Computed values

Crystal & Symmetry & System & Theory & Remark & Average volume per atom [Å³/atom] & measured \\
\hline
KNbS3 & Amm2 & - & GGA-PBEsol & - & 23.0 & - \\
Ca5Mg3Si4 & P-43m & - & r²SCAN & - & 26.8 & - \\
Bi$_3$S$_3$O$_2$ & #139 & uniaxial strain ∥ [100]: +3% & HSE06+D3(BJ) & - & 20.0 & unstrained Bi3S3O2 (I4/mmm): volume = 20.31 Å³/atom (diffraction) \\
NH$_4$Cl phase III & - & - & r²SCAN & - & 9.4 & - \\
Ni$_2$PdSe$_4$ & #65 & - & r²SCAN & - & 18.0 & - \\
BaPtSn & P-6m2 & - & r²SCAN & - & 30.1 & - \\
Na$_2$SnZrS$_4$ & #10 & - & OFR2 & - & 21.3 & - \\
Cd$_4$SnGeO$_8$ & #12 & - & HSE12 & - & 13.2 & - \\
SnGe$_8$C & #160 & - & HISS & - & 21.4 & - \\
Y$_2$FeZnC & #123 & - & HSE12s & - & 17.7 & - \\
La3CoSn & Pm-3m & - & r²SCAN & - & 29.5 & - \\
Zn$_3$V$_2$O$_8$ & #2 & - & HSE & - & 12.6 & - \\
WNi$_6$Sn & #123 & - & rVV10 & - & 12.8 & - \\
Mo$_3$Al & #63 & - & EAM (force field) & - & 16.2 & - \\
Cd$_2$Zn$_5$Te$_7$ & #160 & - & PET-MAD-S 1.6 (machine-learned potential) & - & 30.3 & - \\
ordered Zr$_{0.25}$Ti$_{0.75}$N & #47 & - & GFN1-xTB (tight binding) & - & 9.4 & - \\
Cs$_4$AuCuAs$_2$ & #12 & uniaxial strain ∥ [100]: +0.75% & r²SCAN & - & 35.9 & - \\
MgCd$_2$ZnSe$_4$ & #6 & at 2 GPa & DFT-LDA & - & 24.8 & - \\
CoO & #36 & - & SevenNet-l3i5 (machine-learned potential) & doubtful: it relaxed to a cell whose proportions differ from the given one's by over 8% & 12.2 & CoO (Fm-3m): volume = 9.65 Å³/atom (diffraction) \\
Li$_2$O & #62 & - & r²SCAN & - & 7.6 & Li2O (Fm-3m): volume = 8.19 Å³/atom (diffraction) \\
Cs$_2$MnF$_5$ & #123 & - & r2SCAN+rVV10 & - & 20.9 & - \\
MgCuAgSiSe4 & I-4 & - & BEEF-vdW & - & 24.7 & - \\
NbPd$_3$ & #69 & - & r2SCAN+SOC & - & 15.3 & NbPd3 (I4/mmm): volume = 15.01 Å³/atom (diffraction) \\
NaICl$_2$ & #194 & - & r²SCAN & - & 32.1 & - \\